DFT results

compound  space group  case  theory  V/N [A^3/atom]  observed
LaPd2Ge2  I4/mmm  -  SevenNet-0 (machine-learned potential)  19.9  -
trigonal Te  P3121  +1.5% biaxial strain in the (0001) plane  LDA  31.6  unstrained Te (P3221): volume 33.77 Å³/atom (diffraction)
KCaI3  P4/mbm  -  PBE  44.8  -
WMo2ReS8  P3m1  -  PBE+D3(BJ)  17.2  -
trigonal GeSi7C7Sn  P3m1, No. 156  uniaxial [0001] strain of +1%  LDA  11.9  -
rhombohedral Bi2Sb2Se3Te3  R3m, No. 160  uniaxial [1-100] strain of +1%  SevenNet-l3i5+D3(BJ) (machine-learned potential)  29.7  -
cubic Sr7CaTi8O24 (strontium calcium titanium oxide)  Pm-3m, No. 221  -0.5% biaxial strain parallel to (111)  PBE  12.1  -
Ba2TaSnO6  P4/mmm  +3.6% biaxial strain in the (001) plane  PBEsol  15.3  -
rhombohedral SnPbGe2 (tin lead germanide)  R3m, No. 160  uniaxial [0001] strain of +0.5%  MACE-MPA-0 (machine-learned potential)  30.4  -
orthorhombic Ca2InVO5 (calcium indium vanadium oxide)  Ima2, No. 46  -  PBE+U  13.6  -
AlN  F-43m  -  PBEsol  10.5  AlN (P63mc): volume 10.43 Å³/atom (diffraction)
cubic Na-Tl-In compound Na2TlIn  F-43m, No. 216  -  PET-OMat-S (machine-learned potential)  27.2  -
rhombohedral SnHgSTe  R3m, No. 160  -  PET-OMAD-S (machine-learned potential)  32.9  -
trigonal Tl2AlGaSSe3  P3m1, No. 156  -  PBE+D3(BJ)  26.3  -
In5AlSb6  P-4m2  at 6 GPa  PBEsol  30.3  -
monoclinic Ag-Cu-Sn compound Ag3Cu3Sn2  Pm, No. 6  uniaxial [001] strain of +0.8%  PET-OMat-S (machine-learned potential)  17.1  -